Formula  Space group  System  Theory  Remark  Computed smallest direct gap [eV]  experiment
BiSe2Tl  No. 166  -  PW91  -  0.282  -
ordered Mg0.5Zn0.5Se0.5Te0.5  No. 25  (001)-plane biaxial strain: +1.5%  PBEsol+U  -  1.311  -
ordered Sn0.5Ge0.5Bi2Se4  -  sheet  HSE  -  1.286  -
hexagonal BN  -  +3.6% uniaxial deformation along [1-100]  LDA (VWN)  -  3.243  BN (hexagonal (h-BN), P63/mmc): smallest direct gap = 6.45 eV (film, doped, 300 K, photocurrent excitation spectroscopy)
ordered NaTa0.5Nb0.5O3  No. 225  +2% uniaxial deformation along [110]  AM05  -  1.864  -
ordered Sc0.5Al0.5N  No. 166  -  HSE  -  3.932  -
ordered AlTe0.25Se0.25S0.5  No. 156  keeping the Ga4TeSeS2 lattice  HSEsol  -  1.928  -
orthorhombic tridymite (O2Si)  No. 20  -2.4% uniaxial deformation along [100]  LDA  -  5.834  unstrained O2Si (P42/mnm): optical gap = 8.75 eV (single crystal, 290 K, optical absorption threshold)
AlN  No. 194  -  HSE  -  3.830  AlN (F-43m): smallest direct gap = 5.93 eV (film, spectroscopic ellipsometry)
ordered Sn0.25Ge0.75Se0.5S0.5  No. 6  (001)-plane biaxial strain: -1.5%  HSE06@PBE  -  1.489  -
SnSi7  P-43m  +1% biaxial strain in the (001) plane, other dimensions held  GW (G₀W₀@PBEsol)  -  0.584  -
ordered Mg0.75Zn0.25O  No. 65  -2.4% uniaxial deformation along [010]  HSE06@PBE  -  5.085  -
ordered RbTa0.5Nb0.5O3  No. 123  +3.6% shear deformation between [110] and [001]  GGA-PBE  -  1.848  -
ordered CdSe0.5S0.25Te0.25  No. 25  -3% uniaxial deformation along [100]  GGA-PBE  -  0.175  -
PbS  No. 194  -  mBJ  -  2.145  PbS (rocksalt, Fm-3m): smallest direct gap = 0.41 eV (300 K, direct)
Na4SiCO6  C2  -  HSE03  -  4.362  -
cubic ClCsO4  No. 216  (001)-plane biaxial strain: +1.6%  GLLB-SC  -  9.828  -
AsF6K  No. 148  -  GGA-PBEsol  -  5.512  -
CaHfO6Sc2  No. 146  -  GGA-PBEsol  -  4.505  -
O4TaY  No. 115  at 4 GPa  PBE0@PBE  -  5.473  O4TaY (C2/c) at ambient pressure: optical gap = 5.0 eV (single crystal, absorption edge from Tauc plots of polarized transmittance)
GaInO3  No. 194  -  HSE  -  3.143  GaInO3 (β-Ga2O3 type, C2/m): band gap = 3.3 eV (approximate)
zinc blende CdS  -  -  GW (G₀W₀@PBE)  -  1.925  band gap = 2.5 eV (cubic, 298 K)
ordered Cd0.75Zn0.25S0.25Se0.75  No. 8  (001)-plane biaxial strain: +2%  HSE06@PBE  -  1.463  -
PbO  Cmce  -  r²SCAN+rVV10  doubtful  2.091  PbO (P4/nmm): smallest direct gap = 2.84 eV (300 K, optical absorption)
α-cristobalite GeO2  -  -  HSEsol  -  5.061  GeO2 (rutile, P42/mnm): band gap = 4.68 eV (10 K, optical absorption)
PtS2  No. 186  -  PBE+D3(BJ)  -  0.960  -
ordered AlTa0.5Nb0.5O4  No. 8  biaxially strained by +2.4% in the (010) plane, cell otherwise fixed  HSE06@PBE  -  5.841  -
Br3Sb  No. 12  -1.6% uniaxial deformation along [100]  LDA  -  2.058  -
BaO6Sb2  No. 162  (11-20)-plane biaxial strain: -1.2%  GLLB-SC  -  5.742  -
MgO3Ti  No. 99  -  r²SCAN+D3(BJ)  -  3.695  MgO3Ti (geikielite, R-3): band gap = 3.7 eV
O6Pb2SnZr  No. 123  -  PBE0@PBE  -  4.258  -
Cl3Li2N3NaSc3  No. 8  (010)-plane biaxial strain: -1.2%  HSE  -  4.866  -